Simulation summary

According to MACE-MPA-0 (machine-learned potential), RuCoSi4 [R-3m] (at 20 GPa) has a volume of 12.7 Å³/atom.
According to r2SCAN meta-GGA, RuZrSr2O6 [I4/m, tetragonal] ((001) biaxial strain, ε = +4.5%) has a density of states within about 0.2 eV of the Fermi level of 0.219 states/eV per atom, a spin polarisation near the Fermi level of -100 %, a largest spin moment on one atom of 1.477 μB, an energy relative to the unstrained cell of 45.70 meV/atom and a mean in-plane stress, positive in tension of 11.84 GPa.
According to GGA-PBEsol, cubic SrZrO3 [Pm-3m] has a volume of 14.3 Å³/atom. Experiment gives SrZrO3 (Pnma) a volume of 13.79 Å³/atom (diffraction).
According to GGA-PBEsol, beta-Ge3N4 [P63/m, hexagonal] (ε_biax = +1% in the (0001) plane, all other strains zero) has a mean electron effective mass of 0.23 m_e.
At the r2SCAN meta-GGA level, InSc5N6 [Cmmm, orthorhombic] ((100) biaxial strain, ε = +2%) shows a volume of 12.0 Å³/atom.
At the GGA-PBE level, zinc blende BeS shows a mean electronic relative permittivity of 5.256, a long-wavelength refractive index (mean over directions) of 2.293 and a birefringence (extraordinary less ordinary index) of 0.000.
At the WC level, NiCo2Ir [P-6m2, hexagonal] (with the lattice vectors of FeCo2Ni) shows a net magnetic moment of 1.07 μB/atom.
According to CHGNet 0.3.0 (machine-learned potential), L10 FeNi [P4/mmm, tetragonal] (uniaxially strained by +0.75% along [001]) has a volume of 11.2 Å³/atom. In experiments on unstrained FeNi (P4/mmm), the volume is 11.49 Å³/atom (diffraction).
At the revPBE level, NiAs-type NiBi [P63/mmc] shows a volume of 20.3 Å³/atom.
According to GFN1-xTB (tight binding), a sheet of MoS2 (+3% uniaxial strain along a shortest lattice vector, other dimensions held) has a mean electron effective mass of 0.52 m_e.
According to GGA-PBEsol, Ca2VN3 [C2/c] has a volume of 13.7 Å³/atom. Experiment gives it a volume of 14.09 Å³/atom (293 K, diffraction).
At the GGA-PBE level, AlCr2VO6 [R3, rhombohedral] ((0001) biaxial strain, ε = +2%) (remark: not the ground state) shows a largest spin moment on one atom of 2.471 μB, an energy relative to the unstrained cell of 9.142 meV/atom and a mean in-plane stress, positive in tension of 7.406 GPa.
According to r2SCAN meta-GGA, MoReO6 [P4212, tetragonal] has a volume of 13.3 Å³/atom.
According to rSCAN, MoWS6 [P4mm, tetragonal] (remark: doubtful) has a density of states within about 0.2 eV of the Fermi level of 0.220 states/eV per atom.
At the GGA-PBE level, Al2LiNaSe4 [P4/mmm, tetragonal] shows a density of states within about 0.2 eV of the Fermi level of 0.357 states/eV per atom, a shear modulus (Hill average) of 31.34 GPa, a Young's modulus (Hill average) of 79.30 GPa, an elastic constant C11 of 107.9 GPa, an elastic constant C12 of 25.09 GPa and an elastic constant C13 of 25.85 GPa.
At the r2SCAN meta-GGA level, CaPbHf2O6 [Amm2] shows a formation energy of -3.26 eV/atom.